Computed values

Formula; Symmetry; System; Functional; Remark; Result; measured
Ga6SeS5; Cm; sheet, 2 layers; PBE+D3(BJ); -; cleaving energy 0.30 J/m^2; -
MgZnO2(11-20); R-3m; t_film = 4.6 Å; PBE0@PBE; -; computed E_g^dir 2.620 eV; MgZnO2 (alloy, P63mc): band gap = 4.5 eV (film)
LiAg3; Imm2; -; GGA-PBE; doubtful: the cell and its end members may not have kept one structure; ΔH_mix from the P63/mmc end members Li and Ag -126.2 meV/atom; -
Mg2TiGeO6; R3; -; RPBE; -; electron effective mass 1.57 mₑ; -
ZrSnTe4; P2/m; neutral tellurium antisite on the tin site, 24-atom simulation cell; PBE+D3(BJ); -; "mean radial shift ⟨Δr⟩ of the defect's first neighbours (negative if inward) 0.005 Å; greatest distance moved by any host atom 0.046 Å"; -
MgYAg; P31m; Zr substituting for Y, 1 in 9; GGA-PBEsol; -; DOS within ~0.4 eV of E_F 0.859 states/eV per atom; -
Ti2VCN2; P3m1; neutral titanium-site vacancy (next to 6 N), 24 atoms per supercell, pure elements as reference; GGA-PBEsol; -; formation energy E_f 3.94 eV; -
BiSbScFeO6; R3; -; HSE06 hybrid DFT; -; magnetization M 0.50 μ_B/atom; -
AuCuAl4; I422; -; EAM (force field); -; volume 17.3 Å3/atom; -
CdI2-type SnSe2; -; isolated sheet, 1L; PBEsol+D3(BJ); doubtful: it includes the strain energy of another functional's geometry; formation energy per atom -0.22 eV atom⁻¹; -
Sr2HfZrO6(100); I4/m; t_film = 5.8 Å; GGA-PBE; -; electron affinity (EA) 1.69 eV; -
TiVS4; P-3m1; neutral Ti vacancy, under -2.4% of biaxial strain in the (0001) plane, 24-atom cell, from the pure elements; r²SCAN+rVV10; doubtful: it includes the strain energy of another functional's geometry; formation energy E_f 7.31 eV; -